Calculated properties

r2SCAN meta-GGA gives a Cl_i center in GaSi3C3N [Pm, no. 6] a ΔV on adding one Cl atom of 19.9 Å³ and a net spin moment change of the simulation cell after inserting one chlorine atom of 0.00 μB. Experiment gives Cu2ZnSiS4 (α, orthorhombic) a density of 3.94 g/cm³ (experimental density). r2SCAN meta-GGA predicts that kesterite-type Cu2ZnSiS4 has a density of 4.04 g cm⁻³ and a cohesive energy per atom of 3.90 eV/atom. r2SCAN meta-GGA gives TaMoTe4 [Pmn21, no. 31] a V/N of 27 Å3/atom. HSE06 hybrid DFT predicts that MgCd2Se3 [Imm2, no. 44] has a V/N of 28 Å3/atom. r2SCAN meta-GGA predicts that Fe4Al3Si [P4/mmm] has a maximum local magnetic moment of 2.56 μB, a μ0M of 0.00 T, a magnitude of the spin polarisation P at the Fermi energy of 0.00 % and an energetic preference for ferromagnetism over the lowest-lying alternative ordering of -28 meV per magnetic atom. r²SCAN+rVV10 predicts that HfMo2O8 [P-31c] has a bulk modulus K of 35 GPa. r2SCAN meta-GGA predicts that PdSn7W8O32 [C2, no. 5] has a ΔEf of -2.0 eV/atom. r²SCAN, against HSE06's band edges gives an Al_Zr center in Zr3TiO8 [I-42m, no. 121] a donor energy level below the bottom of the conduction band of 4.03 eV, an acceptor CTL w.r.t. VBM of 1.10 eV, a deepest defect level measured from the nearest band edge of 1.10 eV, a defect luminescence band maximum of 3.07 eV and a classical barrier for nonradiative carrier capture of 1.93 eV. r2SCAN meta-GGA predicts that Zr6ON5 [C2/m, no. 12] (remark: 89% if the elements aren't told apart) has a largest {hkl} Wulff area fraction of 63 %. r2SCAN meta-GGA predicts that the (10-13) surface of BaSr2O3 [P-3m1] has a surface energy per unit area of 0.7 J m⁻². In the lab, Bi2O2Se (I4/mmm) shows an ionisation energy of 5.1 eV (n-type, valence band level). HSE06, as a correction to r²SCAN+rVV10 gives the (001) Bi2O2Se surface [I4/mmm, no. 139] (against: CdTe) (remark: about 1.2 eV less on a face of like energy) a HSE06 ionization potential of 5.83 eV and an E_vac − EC (HSE06) of 4.68 eV. r2SCAN meta-GGA predicts that Co3Sn5Ge [C2/m, no. 12] has a density of 7.54 g cm⁻³, a decomposition energy (negative if stable) of 110 meV/atom, a cohesive energy per atom of 3.73 eV/atom and an electronic density of states at the Fermi level N(EF) of 0.25 per eV per atom. r2SCAN meta-GGA gives Rh6CuIn3Ga2 [Cmmm, no. 65] a density of 10.83 g cm⁻³, a decomposition energy (negative if stable) of 29 meV/atom, a cohesive energy per atom of 4.63 eV/atom and an electronic density of states at the Fermi level N(EF) of 0.23 per eV per atom. r2SCAN meta-GGA predicts that ScPt7Ge2 [I4/mmm, no. 139] has a ΔEf of -0.7 eV/atom. the study of adsorption in HSE06+D4 (starting from r²SCAN's structures) gives the (010) K2NaAlP2 surface [Ibam, no. 72] a CO adsorption energy (HSE06+D4) of -0.28 eV. r2SCAN meta-GGA predicts that Sr7NiRh8Te8O48 [P1, no. 1] has a density of 5.42 g cm⁻³, a decomposition energy (negative if stable) of 34 meV/atom and a cohesive energy per atom of 4.51 eV/atom. DFT-LDA predicts that SrIr2Ge2 [I4/mmm, no. 139] has a density of 11.31 g cm⁻³, a decomposition energy (negative if stable) of -97 meV/atom and an electronic density of states at the Fermi level N(EF) of 0.27 per eV per atom. r2SCAN meta-GGA predicts that LaRh2Sn [P63/mmc] has a relative area of the {0001} form in the equilibrium morphology of 3.2 %. HSE06 hybrid DFT predicts that Ag2CuPS4 [Pmn21, no. 31] has a calculated minimum direct band gap of 2.22 eV, a density of 4.48 g cm⁻³ and a decomposition energy (negative if stable) of 20 meV/atom. HSE06 hybrid DFT predicts that CaYCu [Cmcm] has a calculated band gap Eg of 0.0 eV. BEEF-vdW, on RPBE's structures gives the (110) Pt3Ge surface [C2/m, no. 12] a BEEF-vdW-computed energy of adsorption for CO of -1.58 eV. r2SCAN meta-GGA predicts that SrRuO4 [I41/a] has a V/N of 15 Å3/atom. the study of doping limits (r²SCAN+rVV10, against HSE06's band edges) gives GeAs2Se4 [Cm] a Fermi-level limit for hole doping, measured upward from the top of the valence band of 0.27 eV and an EC − EF at the n-type doping limit of 0.88 eV. r2SCAN meta-GGA gives the (20-1) surface of Ca7Cu16CrS16 [C2/m] a surface energy per unit area of 0.4 J m⁻². a hybrid's calculation of manganese's light (HSE06 ΔSCF on r²SCAN+U's structure, scaled to measurement) gives Mg2ZnSeS2 [Cmc21, no. 36] a photon energy of Mn(II) emission of 2.203 eV. r2SCAN meta-GGA gives TbCu2Al3 [P6/mmm, no. 191] a density of 6.18 g cm⁻³, a decomposition energy (negative if stable) of -16 meV/atom and an electronic density of states at the Fermi level N(EF) of 0.25 per eV per atom. r²SCAN+U (on a learned potential's structures, which DFT didn't relax again where its forces were small, with any size correction from that potential's own relaxations) predicts that double perovskite Ba2NiMoO6 has a 3D O vacancy migration barrier of 1.49 eV. r2SCAN meta-GGA gives the (112) ZrMoAl6 surface [P4/mmm, no. 123] a surface energy per unit area of 1.6 J m⁻². HSE06+TS (on r²SCAN+rVV10's structures) predicts that CrPSe4 [C2/m] (scheme: MBD-FI, parts: layers) has an exfoliation energy per unit area (HSE06+TS-vdW) of 17.42 meV/Å^2. r2SCAN meta-GGA gives the (22-1) LaMoO4 surface [P21/c, no. 14] a surface energy per unit area of 0.7 J m⁻². HSE06 hybrid DFT gives NdTaO4 [C2/c, no. 15] (remark: 4f moments left out) a magnetic moment of 0.0 μB per atom. r²SCAN+rVV10 predicts that SbSiTe3 [R-3] has an orientationally averaged coefficient of linear thermal expansion αL at 300 K from fully quasiharmonic r²SCAN calculations of 13.1 ×10⁻⁶ K⁻¹, a r²SCAN fraction of the positive part of CTE(300 K) compensated by modes with γi < 0 of 0.00 %, a minimum principal CTE α_min at 300 K (r2SCAN) of 10.1 ×10⁻⁶ K⁻¹ and a maximum directional CTE α_max (r2SCAN, 300 K) of 15.6 ×10⁻⁶ K⁻¹.